Computed values

Calculations on Ti9Al3C2N (P-3m1) with DFT (PBEsol) yield an average volume per atom of 14.0 Å³/atom.
Calculations on stannite Cu2HgGeS4 (I-42m) with PET-OMat-S (machine-learned potential) yield an average volume per atom of 20.4 Å³/atom. As measured, it has a volume of 19.84 Å³/atom (diffraction).
Calculations on NbSn<sub>2</sub> (I4/mmm) with r2SCAN meta-GGA yield an average volume per atom of 20.7 Å³/atom. As measured, NbSn2 (Fddd) has a volume of 22.12 Å³/atom (diffraction).
With DFT (PBEsol), we obtain for scheelite-type BaWO4 (I41/a) an average volume per atom of 16.5 Å³/atom.
Calculations on InAl<sub>4</sub>As<sub>3</sub>Sb<sub>2</sub> (Imm2) with DFT (PBEsol) yield an average volume per atom of 26.4 Å³/atom.
With rVV10, we obtain for Ta2W3S8Se2 (Cm) an average volume per atom of 19.7 Å³/atom.
With SevenNet-0 (machine-learned potential), we obtain for Y<sub>3</sub>NiGa<sub>3</sub>Sn<sub>2</sub> (P-62m) an average volume per atom of 21.5 Å³/atom.
Calculations on AuSbTe (C2/m) with PET-OMat-S (machine-learned potential) yield an average volume per atom of 28.7 Å³/atom.